First-principles data

Within TASK, a Re substitutional on Ta (Re<sub>Ta</sub>) in beta-TaNO (1 in 8) is found to have a cell spin magnetic moment of 1.996 Bohr magnetons and a largest atomic spin magnetic moment of 1.721 Bohr magnetons. Within N12, Al substituting for Ga (8-fold site) in Ca2Au4AgGa3 [P-4m2] (8.33% Al) is found to have a density of states within about 0.4 eV of the Fermi energy of 0.424 states/eV per atom. The (1 0 0) facet of gadolinium(III) telluride (Gd<sub>2</sub>Te<sub>3</sub>) [Pnma] (11.9 Å film) was studied in HISS (remark: doubtful: it includes the strain energy of another functional's geometry), where its surface energy per unit area equals 0.3 J m-2. Within rVV10, an I substitutional on Te (I<sub>Te</sub>) (site 2 of 3) in ordered Sb<sub>2</sub>Se<sub>1.5</sub>Te<sub>1.5</sub> [Cm] (1 in 9) is found to have a cell parameter a of 7.504 Å, a b lattice parameter of 4.286 Å, a c of 19.65 Å, an average distance from the dopant site to its 3 nearest neighbors of 3.265 Å and a volumetric strain based on volume per atom of 1.173 %. Within PBEsol, lanthanum tantalate (LaTaO<sub>4</sub>) [I4<sub>1</sub>/a] is found to have a ΔH<sub>f</sub> of -3.3 eV/atom. ordered CdSe<sub>0.5</sub>S<sub>0.5</sub> [Pmc2<sub>1</sub>] was studied in HSE06, where its atomic volume equals 27 Å3/atom. Within N12, CoV [Pm-3m] is found to have a density of states within about 0.2 eV of the Fermi energy of 1.133 states/eV per atom, a mean carrier speed at the Fermi energy of 2.580 10⁵ m/s, a spin polarisation near the Fermi level of 62.79 % and a largest atomic spin magnetic moment of 1.170 Bohr magnetons. A neutral Ta-site vacancy (V<sub>Ta</sub>) (site 4 of 5) in ordered Ta<sub>7</sub>W<sub>0.5</sub>Mo<sub>0.5</sub> [P4/mmm] (32-atom cell) was studied in HSE06, where its density of states within about 0.4 eV of the Fermi energy equals 0.928 states/eV per atom. Within AM05, Se substituting for Te (8-fold site) in Ni6GeTe2 [I4mm] (1 in 8) (remark: doubtful: it includes the strain energy of another functional's geometry) is found to have a ΔE<sub>sub</sub> of -0.1 eV. Within r²SCAN, Al<sub>8</sub>Au<sub>4</sub>Ca [I4/mmm] is found to have a ρ of 7.673 g/cm³, an average distance from each atom to its closest neighbor of 2.695 Å, a cell parameter a of 8.967 Å and a mean interatomic distance between gold and its 10 nearest neighbouring atoms of 2.747 Å. Within SevenNet-0 (machine-learned potential), Mn<sub>2</sub>NbHf (1 1 0) [Fm-3m] (4.3 Å film) is found to have a surface energy per unit area of 2.4 J m-2. Within r²SCAN+SOC, Lu substituting for Sc (10-fold site) in Sc3Pd2 [R-3] (1 in 18) is found to have a ΔE<sub>sub</sub> of 0.0 eV. Within LDA, a Ni substitutional on Al (Ni<sub>Al</sub>) (site 1 of 3) in Al<sub>3</sub>B<sub>3</sub>P<sub>4</sub>As<sub>2</sub> [Cm] (1 in 6) (remark: doubtful: it includes the strain energy of another functional's geometry) is found to have a ΔE<sub>sub</sub> of 0.5 eV. Within optPBE-vdW, Sn<sub>2</sub>Au<sub>2</sub>Sr<sub>3</sub> (0 0 1) [C2/m] (22.7 Å film) is found to have a density of states within about 0.2 eV of the Fermi energy of 0.711 states/eV per atom. Within HISS+SOC, Cd<sub>2</sub>MgSSe<sub>2</sub> (11-20) [P3m1] (7.8 Å film) is found to have a conduction band minimum below the vacuum level of 3.8 eV. Within r²SCAN, Co<sub>2</sub>Zr<sub>3</sub>Mg [P4/mmm] is found to have a density of states within about 0.2 eV of the Fermi energy of 0.669 states/eV per atom, a spin polarisation near the Fermi level of 19.60 % and a largest atomic spin magnetic moment of 1.298 Bohr magnetons. A two-dimensional crystal of Sn<sub>2</sub>MgO<sub>3</sub> [Pmmn] (1 layer) was studied in PBEsol+D3(BJ), where its ionization potential equals 5.1 eV. A neutral Au-on-Cu antisite in AuCu4 [C2/m] (30-atom cell, Au-rich) was studied in MACE-MPA-0 (machine-learned potential), where its defect formation energy equals 0.1 eV. Within PBE0, a neutral interstitial F atom (F<sub>i</sub>) in ZnCdGeO<sub>4</sub> [Cm] (28-atom cell) is found to have a calculated largest energy gap near the Fermi level of 2.136 eV, a calculated HOMO-LUMO energy gap ΔE<sub>HL</sub> of 0.581 eV, a cell spin magnetic moment of 1 Bohr magnetons and a largest atomic spin magnetic moment of 0.219 Bohr magnetons. Cd2Hg2Mg3Zn3Se10 [Pm] was studied in r²SCAN (remark: doubtful: it includes the strain energy of another functional's geometry), where its alloy formation enthalpy from the R3m parent compounds CdHgZn<sub>3</sub>Se<sub>5</sub> and CdHgMg<sub>3</sub>Se<sub>5</sub> equals 5.140 meV per atom. MAX-phase GaV<sub>2</sub>C (11-20) (5.8 Å film) was studied in LDA, where its density of states within about 0.2 eV of the Fermi energy equals 0.616 states/eV per atom. SnAuPdSb [P3m1] was studied in PBEsol, where its incompressibility equals 106 GPa. Co<sub>9</sub>Ir [P-6m2] was studied in LDA, where its density of states within about 0.4 eV of the Fermi energy equals 1.170 states/eV per atom, its spin polarisation near the Fermi level equals -21.29 % and its largest atomic spin magnetic moment equals 1.611 Bohr magnetons. Within PBEsol, a Sr substitutional on Mg (Sr<sub>Mg</sub>) in Cu<sub>2</sub>MgSiS<sub>4</sub> [Pmn2<sub>1</sub>] (1 in 4) is found to have a calculated largest energy gap near the Fermi level of 1.710 eV and a calculated HOMO-LUMO energy gap ΔE<sub>HL</sub> of 1.710 eV. Experiment gives undoped Cu2MgSiS4 (Pmn21) a band gap of 3.2 eV (powder, UV/Vis/NIR diffuse reflectance).